At the r2SCAN-L level, In2 Ni2 Pd1 [P3m1] (on the lattice of Ni2CuIn2) shows a density of states within about 0.2 eV of the Fermi level of 0.546 states/eV per atom.

According to HSE06, MnCdZn2 [I4/mmm] has a magnetic moment of 0.00 μB/atom.

At the AM05 level, Al4 Fe1 Ni1 Ru2 [P4mm] shows a computed band gap of 0.00 eV.

Experiment gives S1 Se1 W1 (P3m1) an optical gap of 1.9 eV (film, 1 layer, 0 K, photoluminescence). According to HSE06+D3(BJ), S1 Se1 W1 [Cm] has a computed band gap of 1.53 eV.